According to r2SCAN+U, Cu7FeO48Y24 (space group #2) (remark: the magnetic order is undecided) has a largest atomic moment of 2.60 μB, a magnetisation of 0.03 T and a lead of parallel spins over the best other order of 0.0 meV per magnetic atom.
At the r2SCAN+rVV10 level, AsNb9O25 (space group #5) shows a bulk modulus of 166 GPa.
At the the study of a defect (r2SCAN+rVV10, against HSE06's band edges) level, interstitial H in Sr3Ga2N4 (space group Pnna) shows a defect's formation energy in mid-gap, under the growth that favours it of 0.31 eV.
According to DFT-HSE06, Zn2TaN3 (space group Cmc21) has a calculated band gap of 3.5 eV. In the lab, Zn2TaN3 (alloy, P63mc) shows a band gap of 2.4 eV (film, UV-Vis absorption).
At the DFT-r2SCAN level, GeO6SrTe (space group #149) shows an energy to sulfide it with H2S of -2.82 eV per H₂S.
At the HSE06, as a correction to r2SCAN+rVV10 level, the (112) surface of NaBiW2O8 (space group I-4) shows an ionisation energy by HSE06 of 7.95 eV and an electron affinity by HSE06 at the most stable face of 3.76 eV.
According to DFT-r2SCAN, Ga2GeMgN4 (space group #121) has an electronic permittivity by r2SCAN of 5.13.
According to DFT-HSE06, InNZr3 (space group #221) has a calculated band gap of 0.0 eV.